formula	space group	case	theory	remark	result	observed
α-quartz GeO₂	-	-	rigid-ion Morse (force field)	-	relative total energy (P3221 phase taken as zero) 0.00 meV atom⁻¹	-
tetragonal BaFe2As2	I4/mmm	+1% biaxial strain in the (001) plane	PET-OMAD-S (machine-learned potential)	-	energy relative to the unstrained structure 2.232 meV atom⁻¹; average in-plane stress (tensile positive) 1.554 GPa	-
rock-salt LiCl	#225	[111] axis strained uniaxially by +1%	BLYP	-	volume per atom 17.9 Å^3/atom	unstrained LiCl (Fm-3m): volume 17.00 Å³/atom (diffraction)
InGaN₂	#8	+2.4% biaxial strain parallel to (010), zero out-of-plane strain	GGA-PBEsol	-	mean NN distance 2.029 angstrom; min. N–1NN distance 1.974 angstrom; longest N bond length in the first coordination shell 2.235 angstrom	-
AgTa₂S₄	-	2D sheet	PBE+SOC	-	electronic density of states near the Fermi level (within about 0.2 eV) 0.343 states/eV per atom	-
NbWReS₆	-	2D sheet, uniaxial ΔL/L0 = -1% along the in-plane direction orthogonal to a shortest lattice vector	HSE06@PBE	-	calculated smallest valence-to-conduction band gap at the same k-point 1.899 eV	-
SiGe	#45	under biaxial strain of +3.6% in the (001) plane	GFN1-xTB (tight binding)	-	electronic density of states near the Fermi level (within about 0.2 eV) 0.068 states/eV per atom; energy relative to the unstrained structure 22.26 meV atom⁻¹; average in-plane stress (tensile positive) 4.106 GPa	-
MgCu₂HfO₄	#187	-	PET-OMat-S (machine-learned potential)	-	volume per atom 12.3 Å^3/atom	-
α-Sn	-	[001] axis strained uniaxially by -1.6%	PET-OMAD-S (machine-learned potential)	-	energy relative to the unstrained structure 0.970 meV atom⁻¹; longitudinal stress in uniaxial tension (+) or compression (−) -0.537 GPa	-
14H-SiC	#156	under biaxial strain of -2.4% in the (0001) plane	MEAM (force field)	-	volume per atom 10.0 Å^3/atom	unstrained SiC (P3m1): volume 10.35 Å³/atom (diffraction)
wurtzite MgSe	P63mc	-	GGA-PBEsol	-	density 3.279 g/cc; mean NN distance 2.569 angstrom; lattice constant a 4.220 angstrom; cell parameter along the c axis 6.783 angstrom; ⟨d⟩ from the Mg site to its 4 NNs 2.571 angstrom	a = 4.145, c = 6.723 Å (hexagonal); MgSe (cubic): density 4.2 g/cm³
cubic RbPbI₃	#221	-	GGA-PBE	-	hole eff. mass (directional harmonic avg.) 0.145 m0; Hill shear modulus 6.23 GPa; polycrystalline Young's modulus (Hill) 16.40 GPa; elastic modulus C11 35.73 GPa; elastic modulus C12 4.53 GPa	-
Pb₈Se₇Te	#12	-	HSEsol	-	calculated smallest valence-to-conduction band gap at the same k-point 0.717 eV	-
Rb₄ZnPAs	#160	-	MACE-MPA-0 (machine-learned potential)	-	enthalpy of formation -0.39 eV atom⁻¹	-
CdHgTe₂	#156	under biaxial strain of +1% in the (0001) plane	PET-MAD-S 1.6+D3(BJ) (machine-learned potential)	-	volume per atom 35.2 Å^3/atom	-
InAlP₂	#156	+1% biaxial strain parallel to (0001), zero out-of-plane strain	PBE+D3	-	energy relative to the unstrained structure 2.441 meV atom⁻¹; average in-plane stress (tensile positive) 1.673 GPa	-
InTe	#160	-	PBE+D3(BJ)	-	volume per atom 34.8 Å^3/atom	InTe (Fm-3m): volume 29.22 Å³/atom (diffraction)
Fe₂CoPd	#123	-4.5% biaxial strain parallel to (001), zero out-of-plane strain	GGA-PBE	-	lowest optical phonon frequency at Γ (imaginary shown as negative) 132.3 cm-1	-
NbW	Pm-3m	-	GGA-PBE	-	electronic density of states near the Fermi level (within about 0.4 eV) 0.682 states/eV per atom; energy per atom referenced to the Cmmm atomic arrangement 7.743 meV atom⁻¹	-
Pb₂ZrNbO₆	#99	under biaxial strain of +2.4% in the (001) plane	r²SCAN	-	strain component in the direction normal to (001) -2.164 %	-
fluorite-type SrCl₂	#225	-	GGA-PBEsol	-	static dielectric constant κ 7.8	static permittivity 9.19 (298 K)
SnPtSe₄	-	2D sheet	rVV10	-	EA 4.72 eV	-
InFeO₃	#161	magnetic ordering: ferromagnetic	LDA	-	enthalpy of formation -1.66 eV atom⁻¹	-
BaMgSe₂O₇	#40	-	GGA-PBE	doubtful	hole eff. mass (directional harmonic avg.) 1.962 m0	-